CdAg6Li (P4/mmm) by DFT (PBEsol) => density 9.559 g/cm³, lattice constant a 4.058 Å
HfSi5Ge6 (P3m1) by r2SCAN meta-GGA (remark: doubtful: it includes the strain energy of another functional's geometry) => energy of formation 0.12 eV per atom
ferroelectric LN (R3c) by DFT (PBEsol) => energy relative to the R-3c structure -26.85 meV/atom
Li3FeN2 (lithium iron nitride) (Ibam), [010] axis strained uniaxially by +1.2% by DFT (PBEsol) => lattice constant a 4.749 Å, lattice constant b 9.512 Å, lattice constant c 4.608 Å, density 3.340 g/cm³, mean distance to the nearest neighbour 1.979 Å, shortest distance from N to its first shell of neighbours 1.891 Å [measured: Li3FeN2 (Ibam): a = 4.872, b = 9.677, c = 4.792 Å (powder, X-ray diffraction, on the paper's own axes)]
WZ indium(III) phosphide by DFT (PBEsol) => shear modulus (Hill average) 31.84 GPa, Young's modulus (Hill average) 82.52 GPa, elastic constant C11 112.9 GPa, elastic constant C12 49.21 GPa, elastic constant C13 37.58 GPa [measured: InP (F-43m): shear modulus 33 GPa, Young's modulus 95 GPa (polycrystal)]
CrCl3 (chromium trichloride), two-dimensional structure by DFT (PBE) => ionization potential 6.89 eV
ordered InSe0.25S0.75 (P3m1) by HSE06@PBE => calculated band gap 1.42 eV
monoclinic ZrO2 (P21/c) by HSE06@PBE => calculated smallest direct gap 5.617 eV [measured: smallest direct gap 5.3 eV (monoclinic, electron energy loss spectroscopy)]
ordered Sn0.25Si0.75O2 (C2/m) by rigid-ion Morse (force field) => volume 9.2 Å³ per atom
MoPF (P-6m2) by rev-vdW-DF2 => density of states within about 0.2 eV of the Fermi level 0.858 states/eV per atom, spin polarisation near the Fermi level 35.86 %, largest spin moment on one atom 0.533 μB
ordered NbS1.5Se0.5, two-dimensional structure, strained +4.8% along both in-plane axes by DFT (PBE) (remark: doubtful) => work function 6.06 eV
Cd4AgAuLi2 (R3m) by DFT (PBE) => energy of formation -0.23 eV per atom